Calculated properties

Within GGA-PBEsol, cubic Eu3FeO [Pm-3m] (under biaxial strain of -3% in the (110) plane, other dimensions fixed) is found to have a total magnetic moment per atom of 4.69 μ_B/atom.

hexagonal Mn2SeTe [P-6m2] ((11-20)-plane biaxial strain: -0.5%) was studied in BLYP, where its total magnetic moment per atom equals 0.00 μ_B/atom.

Within HSE06, KLaCrO3 [C2] (+2.4% biaxial strain in the (001) plane, other dimensions held) is found to have a total magnetic moment per atom of 0.00 μ_B/atom.

Within GGA-PBEsol, orthorhombic Mn5NiSnGe [Amm2] is found to have a total magnetic moment per atom of 1.11 μ_B/atom.

Within GGA-PBE, K4Ni7In2 [R-3m] is found to have a total magnetic moment per atom of 0.00 μ_B/atom.

ilmenite TiFeO3 (-1% uniaxial strain parallel to [0001]) was studied in PBE+U, where its total magnetic moment per atom equals 0.80 μ_B/atom.

monoclinic WTi3O8 [C2/m] ((001)-plane biaxial strain: -1%) was studied in LDA, where its total magnetic moment per atom equals 0.00 μ_B/atom.

Within LDA, tetragonal MnSiF6 [P4/mmm] (at the lattice parameters of MgSiF6) is found to have a total magnetic moment per atom of 0.57 μ_B/atom.

In the lab, MnFe2Si (Fm-3m) shows a saturation moment per atom of 0.4625 μB (2 K, spontaneous magnetization). Within GGA-PBE, cubic MnFe2Si [Fm-3m] is found to have a total magnetic moment per atom of 0.75 μ_B/atom.

hexagonal Mn4Sb3As [P-6m2] was studied in revTPSS, where its total magnetic moment per atom equals 1.63 μ_B/atom.

Within GGA-PBE, tetragonal perovskite PbVO3 ((001)-plane biaxial strain: +0.75%) is found to have a total magnetic moment per atom of 0.00 μ_B/atom.

tetragonal MnPtNi6 [P4/mmm] (under 5 GPa pressure) was studied in GGA-PBE, where its total magnetic moment per atom equals 0.85 μ_B/atom.

When Fe (Im-3m) is measured, the saturation moment per atom is 2.2 μB (bcc, 0 K). Within WC, bcc Fe [Im-3m] is found to have a total magnetic moment per atom of 2.17 μ_B/atom.

cubic Mg3VO4 [Pm-3m] was studied in vdW-DF-C09, where its total magnetic moment per atom equals 0.00 μ_B/atom.

Within GGA-PBEsol, tetragonal Pt3Fe2Ni5 [P4/mmm] (at the lattice parameters of Mn3Fe2Ni5) is found to have a total magnetic moment per atom of 0.81 μ_B/atom.

monoclinic Sr2ZrRuO6 [C2/m] (-2.4% strain along the [001] axis, no transverse cell relaxation) was studied in WC, where its total magnetic moment per atom equals 0.20 μ_B/atom.